Simulation summary

| Crystal | Space group | Case | Functional | Remark | Result | experiment |
|---|---|---|---|---|---|---|
| Sn$_2$Pb$_4$STe$_5$ | #156 | - | TASK | - | hole mass (harmonic mean over directions) 0.113 m_e | - |
| cubic TiBaO$_3$ | - | +3% shear strain between [001] and [110] | PBEsol0 | - | calculated smallest direct gap 3.778 eV | unstrained TiBaO3 (Pm-3m): band gap 3.41 eV (thermal gap from high-temperature equilibrium conductivity (above 600 C), conductivity minimum vs PO2) |
| Cu$_2$Sc$_2$Ba$_3$O$_5$S$_2$ | #139 | +1% biaxial strain in the (110) plane | PBEsol | - | hole mass (harmonic mean over directions) 1.128 m_e; energy relative to the unstrained cell 1.550 meV/atom; mean in-plane stress, positive in tension 1.709 GPa | - |
| Sn$_4$HfSe$_{10}$ | #164 | -4.5% uniaxial strain along [1-100] | sX-LDA | - | calculated smallest direct gap 1.186 eV | - |
| Mg2ScNbO6 | Fm-3m | - | HSE06 | - | density 3.791 g/cm³; mean distance to the nearest neighbour 2.118 Å; lattice constant a 7.910 Å; mean distance from the Mg site to its 12 nearest neighbours 2.797 Å | - |
| monoclinic CaGe$_2$O$_5$ | - | +2.4% biaxial strain in the (100) plane, other dimensions held | r²SCAN | doubtful | hole mass (harmonic mean over directions) 2.933 m_e | - |
| Cu$_2$Ba$_2$Te$_2$Se | #12 | - | sX-LDA | - | calculated band gap 1.6 eV | - |
| MoZr$_7$ | #139 | - | OFR2 | - | density of states within about 0.2 eV of the Fermi level 1.583 states/eV per atom | - |
| rutile RuO$_2$ | - | -2% biaxial strain in the (001) plane | GFN1-xTB (tight binding) | - | volume 10 Å³/atom | unstrained RuO2 (P42/mnm): volume 10.46 Å³/atom (diffraction) |
| Pd$_5$Fe$_3$ | #123 | - | MS0 | - | calculated band gap 0.0 eV | - |
| Mo$_2$STe$_3$ | #6 | - | vdW-DF | - | density of states within about 0.2 eV of the Fermi level 0.321 states/eV per atom | - |
| PbW$_2$Ta | #40 | - | r²SCAN | - | volume 18 Å³/atom | - |
| FeB-type MnB | Pnma | spins 90° spiral | LDA | - | magnetic moment 0.0 μB/atom | MnB (Pnma): saturation moment per atom 0.96 μB |
| CuFeTi$_2$ | #123 | - | MACE-MPA-0 (machine-learned potential) | - | formation energy -0.2 eV/atom | - |
| CBr$_4$N$_2$S$_3$ | #33 | at 3 GPa | TASK | - | hole mass (harmonic mean over directions) 2.156 m_e | - |
| Zr$_4$HfN$_5$ | #139 | -1.2% biaxial strain in the (001) plane | AM05 | - | density of states within about 0.2 eV of the Fermi level 0.315 states/eV per atom | - |
| TcCsF$_6$ | #166 | -1.5% biaxial strain in the (0001) plane | r²SCAN | doubtful: the average over energy may be far from the value at the Fermi level itself, and can even change the other way | density of states within about 0.2 eV of the Fermi level 1.905 states/eV per atom | - |
| AgTi$_2$ | #139 | +1.5% uniaxial strain along [100] | HSE06 | - | density of states within about 0.2 eV of the Fermi level 0.350 states/eV per atom; mean Fermi velocity 5.434 10⁵ m/s | - |
| GaCdCuS$_3$ | #9 | P1 order with 71% unlike pairs | HSE06 | - | volume 21 Å³/atom | - |
| Ni$_4$Ca$_7$Sr | #1 | - | HSE06 | - | volume 30 Å³/atom | - |
| AlGaPd$_2$Mg$_4$ | #189 | - | TPSS | doubtful: the k-mesh, or the interpolation on it, may be too coarse | density of states within about 0.4 eV of the Fermi level 0.290 states/eV per atom | - |
| InGaS3 | P63/mmc | - | r²SCAN | - | formation energy -0.6 eV/atom | - |
| YNaK$_2$Cl$_6$ | #148 | -3% biaxial strain in the (0001) plane | HSE06 | - | strain normal to the (0001) plane 3.566 % | - |
| RuY | #194 | - | r2SCAN+D3(BJ)-ATM | - | formation energy -0.3 eV/atom | - |